{"formula": "SbGa₂Al₃N₆", "sg": "No. 8", "xc": "MACE-MPA-0 (machine-learned potential)", "remark": "doubtful: the cells may differ in a second way, such as a distortion that only some of them made, so their differences needn't come from the stated change", "volume per atom [Å³ per atom]": 12.3}
{"formula": "MnFe₂", "sg": "No. 69", "xc": "PBE", "net magnetization [Bohr magnetons per atom]": 1.71}
{"formula": "Li₂TiMoO₆", "sg": "No. 146", "case": "on the lattice of Li2SnMoO6", "xc": "PBE", "remark": "without LO-TO splitting", "highest optical phonon frequency at Γ [cm⁻¹]": 853}
{"formula": "wurtzite CdTe", "sg": "No. 186", "xc": "PBEsol", "lattice constant a [angstrom]": 4.587, "c lattice constant [angstrom]": 7.522, "density [g/cm³]": 5.814, "nearest-neighbor distance averaged over all atoms [angstrom]": 2.812, "experiment": "a = 4.57, c = 7.47 Å, density = 5.9 g/cm³ (wurtzite, 300 K)"}
{"formula": "K₃NiSi₂O₇", "sg": "No. 194", "xc": "PBE+U", "volume per atom [Å³ per atom]": 14.7}
{"formula": "rhombohedral BaBiO₃", "xc": "MACE-MPA-0 (machine-learned potential)", "relative energy vs. the C2/m polymorph [meV/atom]": -0.28}
{"formula": "marcasite-type RuSb₂", "sg": "No. 58", "case": "+1.5% biaxial strain in the (100) plane", "xc": "PBEsol", "longest Ru–neighbour distance in the first coordination sphere [angstrom]": 2.655, "strain component in the direction normal to (100) [%]": -1.061}
{"formula": "Ba2CoSe2O6Cl2", "sg": "Pnnm", "case": "-1.5% uniaxial strain along [010], other dimensions held", "xc": "PBEsol", "remark": "doubtful", "harmonic mean of the directional hole effective masses [m_e]": 6.286}
{"formula": "stannite Cu₂CdSnSe₄", "sg": "No. 121", "xc": "PBE", "lattice constant a [angstrom]": 5.922, "c lattice constant [angstrom]": 11.61, "density [g/cm³]": 5.498, "nearest-neighbor distance averaged over all atoms [angstrom]": 2.499, "experiment": "a = 5.831, c = 11.394 Å (stannite, 300 K), density = 5.778 g/cm³ (stannite, 300 K, X-ray)"}
{"formula": "RuTa2NbO8", "sg": "Cmmm", "case": "on the lattice of RuIr2NbO8", "xc": "LDA", "density of states within about 0.4 eV of the Fermi energy [states/eV per atom]": 0.366}
{"formula": "TaRuNiAl", "sg": "No. 99", "xc": "PBEsol", "density [g/cm³]": 11.08, "nearest-neighbor distance averaged over all atoms [angstrom]": 2.578, "lattice constant a [angstrom]": 3.007, "c lattice constant [angstrom]": 6.094, "mean Ni-site bond distance (CN = 14) [angstrom]": 2.781}
{"formula": "Sn2SSe3", "sg": "P3m1", "xc": "PBE+D3(BJ)", "enthalpy of formation [eV per atom]": -0.41}